DFT results

HSE06 predicts that Cu1 Ho2 O12 Si4 in No. 2 (remark: 4f levels left out) has a computed direct band gap of 4.72 eV.
HSE06 predicts that Cu3VSe4 in P-43m has a computed direct band gap of 2.07 eV, a ρ_calc of 5.09 g cm⁻³ and an E_hull (compound itself excluded from the hull) of -74 meV atom⁻¹.
HSE06 gives gamma-Y2Si2O7 a computed direct band gap of 6.80 eV.
HSE06 predicts that Ca2 Cl5 Tl1 in No. 63 has a computed direct band gap of 5.79 eV.
HSE06 predicts that ordered Ga0.75Al0.25N in No. 6 has a computed direct band gap of 3.73 eV, a computed electronic band gap Eg with SOC included of 3.73 eV, a ρ_calc of 5.45 g cm⁻³ and an E_hull (compound itself excluded from the hull) of 4 meV atom⁻¹. Measurements on Ga0.75Al0.25N (alloy, amorphous) find an optical gap of 4.1 eV (film, from transmission cutoff near 300 nm, UV-visible transmission). Measurements on Ga0.75Al0.25N (alloy, P63mc) find a band gap of 3.95 eV (film, 106 nm, 300 K, spectroscopic ellipsometry).
HSE06 gives As2 K2 Pt1 Se6 in No. 147 a computed direct band gap of 1.72 eV.
HSE06 gives As4 Cd1 Ga4 S1 in No. 160 a computed direct band gap of 1.24 eV and a computed electronic band gap Eg with SOC included of 1.13 eV.
HSE06 predicts that B4 Be3 Li6 O12 in No. 2 has a computed direct band gap of 7.64 eV.
HSE06 gives Al2 In1 N3 in No. 8 a computed direct band gap of 2.91 eV.
HSE06 predicts that Ga1 O4 Ta1 in No. 12 has a computed direct band gap of 6.15 eV, a ρ_calc of 7.01 g cm⁻³ and an E_hull (compound itself excluded from the hull) of -12 meV atom⁻¹.
r2SCAN0 gives famatinite Cu3SbS4 a computed direct band gap of 1.74 eV, a ρ_calc of 4.72 g cm⁻³ and an E_hull (compound itself excluded from the hull) of -45 meV atom⁻¹. Experimentally, it has a band gap of 0.74 eV (famatinite, 298 K) and a density of 4.687 g/cm³ (famatinite, 298 K, mineral, pycnometric).
HSE06 predicts that Ag1 La3 Se7 Sn1 in No. 173 has a computed direct band gap of 2.38 eV, a ρ_calc of 6.17 g cm⁻³ and an E_hull (compound itself excluded from the hull) of -28 meV atom⁻¹. Experiment gives it a density of 6.29 g/cm³ (hexagonal, single crystal, X-ray density).
HSE06 predicts that O3 Sr1 Zn2 in No. 36 has a computed direct band gap of 3.30 eV.
r2SCAN+rVV10 gives B1 Se2 in No. 4 (spin polarization neglected) a computed direct band gap of 1.76 eV.
HSE06 gives Ge1 Te1 in No. 62 a computed direct band gap of 0.81 eV and a computed electronic band gap Eg with SOC included of 0.58 eV. In experiments on Ge1 Te1 (R3m), the optical gap is 0.8 eV (crystalline, approximate absorption edge, probably Burstein-shifted above the true gap).
HSE06 predicts that Al7 Cu1 O48 W12 in No. 1 has a computed direct band gap of 2.46 eV.
HSE06 predicts that PbSn3Te4 in Pm-3m has a computed direct band gap of 0.21 eV and a computed electronic band gap Eg with SOC included of 0.00 eV.
HSE06 gives high-temperature clinopyroxene LiCrSi2O6 a computed direct band gap of 5.32 eV, a ρ_calc of 3.43 g cm⁻³ and an E_hull (compound itself excluded from the hull) of 5 meV atom⁻¹.
HSE06 predicts that Bi4 Ge1 S7 in No. 164 has a computed direct band gap of 1.26 eV and a computed electronic band gap Eg with SOC included of 0.67 eV.
HSE06 predicts that BeGeAs2 in I-42d has a computed direct band gap of 1.69 eV and a computed electronic band gap Eg with SOC included of 1.17 eV.
HSE06 gives Al1 Ga2 N3 in No. 44 a computed direct band gap of 3.81 eV. In the lab, Al1 Ga2 N3 (alloy, P63mc) shows a band gap of 4.09 eV (film, photoluminescence peak).
r2SCANh predicts that Be2TeS in I-42d has a computed direct band gap of 3.12 eV, a computed electronic band gap Eg with SOC included of 2.99 eV, a ρ_calc of 4.08 g cm⁻³ and an E_hull (compound itself excluded from the hull) of 73 meV atom⁻¹.
HSE06 predicts that As1 Be1 Ge1 P1 in No. 9 has a computed direct band gap of 1.71 eV, a ρ_calc of 4.21 g cm⁻³ and an E_hull (compound itself excluded from the hull) of 4 meV atom⁻¹.
HSE06 gives wurtzite CdS in P63mc a computed direct band gap of 2.20 eV and a computed electronic band gap Eg with SOC included of 2.17 eV. Experiment gives CdS (P63mc) a band gap of 2.53 eV (wurtzite, 300 K) and a band gap of 2.42 eV (wurtzite, at Γ).